formula	symmetry	system	functional	remark	result	observed
GeAsSe	-	neutral Ge-on-As antisite in a sheet, 24-atom cell, from the pure elements	PET-OMat-S+D3(BJ) (machine-learned potential)	-	formation energy 0.7 eV	-
LaBC	I4mm	-	SevenNet-0 (machine-learned potential)	-	volume 18 Å³/atom	-
NbS2	-	neutral S vacancy in a sheet, 36-atom supercell	revPBE	doubtful: the average over energy may be far from the value at the Fermi level itself, and can even change the other way	density of states within about 0.4 eV of the Fermi level 0.544 states/eV per atom	-
(11-20)-oriented Cd2MgTe3 surface	P3m1	9.3 Å thick film	PBE	-	surface energy 0.2 J/m2	-
PbS	P63mc	(10-10) surface, 14.2 Å film	PBE	-	ionization potential 4.8 eV	PbS (Fm-3m): ionisation energy = 5 eV (photoemission threshold)
InGa3Sb4	P-43m	-	PBEsol	doubtful: the k-mesh, or the interpolation on it, may be too coarse	shear modulus (Hill average) 16.74 GPa; Young's modulus (Hill average) 45.09 GPa; Poisson's ratio (Hill average) 0.347; Vickers hardness (empirical estimate) 2.528 GPa; longitudinal speed of sound in a polycrystal 3.569 km/s; transverse speed of sound in a polycrystal 1.729 km/s	-
TaWS2Se2	P-6m2	neutral Li interstitial, 24-atom cell, from the pure elements	LDA	doubtful: it includes the strain energy of another functional's geometry	formation energy -1.8 eV	-
ordered Mg0.25Zn0.75O	Cm	-	PBEsol	-	volume 12 Å³/atom	-
FeN	-	slab cut parallel to the (110) plane, thickness ≈ 9 Å, Al substituted for the outermost Fe	PBE	-	density of states within about 0.2 eV of the Fermi level 0.409 states/eV per atom	-
(11-20)-oriented Al3GaP3As surface	R3m	7.8 Å thick film	LDA	-	electron affinity 4.6 eV	-
Sn2GeSiO8	C2	Sb substituting for Sn, 1 in 4	PBEsol	-	net spin moment of the cell 1 μB; largest spin moment on one atom 0.213 μB	-
Ga2In2SSe3	P3m1	Cd on the Ga site (next to 1 Ga and 3 Se), x_Cd = 25%	HSE06	doubtful	net spin moment of the cell 0.125 μB; largest spin moment on one atom 0.033 μB	-
(11-20)-oriented Nb2C surface	P-3m1	4.7 Å thick film	PBEsol	-	calculated band gap 0.0 eV	bulk NbC0.5 (alloy, orthorhombic): band gap = 0 eV (a metal, no gap)
NiCoSi2	Pmn2_1	-	r2SCAN	-	density of states within about 0.2 eV of the Fermi level 0.315 states/eV per atom	-
(110)-oriented PbCdNa2 surface	F-43m	10.6 Å thick film	PET-OMat-S (machine-learned potential)	-	surface energy 0.3 J/m2	-
Ge5Si9	R3m	P on the Ge site (site 1 of 5), 1/15 substitution	PBEsol	-	lattice constant a 3.901 Å; lattice constant c 66.53 Å; mean distance from the doped site to its 4 nearest neighbours 2.333 Å; change in volume per atom -0.788 %	-
InSb	-	slab cut parallel to the (10-10) plane, thickness ≈ 12 Å, Bi substituted for the outermost Sb	PBEsol	-	electron affinity 3.8 eV	-
1T-PtSSe	-	2D sheet, 2-layer slab	LDA	doubtful	ionization potential 5.9 eV	-
RuO2	P4_2/mnm	N on the O site, 1/16 substitution	r2SCAN+rVV10	doubtful: it includes the strain energy of another functional's geometry	substitution energy 2.6 eV	-
ordered Sn0.5Si0.5O2	Cmmm	-	HSE06	-	calculated band gap 4.0 eV	-
CSi3	R3m	neutral Si vacancy (next to 3 C), 28-atom cell, Si-rich	PBE	doubtful: it includes the strain energy of another functional's geometry	formation energy -2.0 eV	-
Al5Co4NbTi2	Pm	-	PBEsol	-	density 5.781 g/cm³; mean distance to the nearest neighbour 2.535 Å; lattice constant a 5.383 Å; lattice constant b 3.676 Å; lattice constant c 8.542 Å; β of the conventional cell 108.1 °	-
Ge2CO2	I-4m2	2D sheet, 2-layer slab	PBE+D3(BJ)	-	cleavage energy 0.4 J/m2	-
rock-salt ZnTe	Fm-3m	-	PET-OMAD-S (machine-learned potential)	-	volume 23 Å³/atom	ZnTe (F-43m): volume = 28.08 Å³/atom (diffraction)
TaNbN2	P-6m2	-	PBEsol	-	lowest optical phonon at the zone centre (negative if imaginary) 150.2 cm⁻¹	-
ZnSiN2	P3m1	neutral Si vacancy, 36-atom supercell	PBEsol	doubtful: the moment doesn't fit the electron count, so bands are partly filled on this k-mesh	calculated widest gap near the Fermi level 1.800 eV; calculated gap between filled and empty levels 0.000 eV	-
SnPbO2	P2_1/m	-	PBEsol	-	calculated band gap 0.5 eV	-
NbYO4	P2_1	-	PBE	-	hole mass (harmonic mean over directions) 1.738 m_e	-
(0001)-oriented rhombohedral In2O3 surface	-	9.7 Å thick film	r2SCAN	-	electron affinity 4.6 eV	In2O3 (Ia-3): electron affinity = 4.5 eV
(001)-oriented RhRuO4 surface	P2_1/c	7.7 Å thick film	r2SCAN+rVV10	-	work function 5.6 eV	-
ZrSiC2	R3m	-	SevenNet-l3i5 (machine-learned potential)	-	shear modulus (Hill average) 50.90 GPa; Young's modulus (Hill average) 137.3 GPa; elastic constant C11 259.9 GPa; elastic constant C12 109.2 GPa; elastic constant C13 87.50 GPa; elastic constant C33 268.9 GPa	-
(0001)-oriented hcp Ni surface	-	8.0 Å thick film	EAM (force field)	-	surface energy 1.6 J/m2	Ni (Fm-3m): mean surface energy = 2.28 J/m²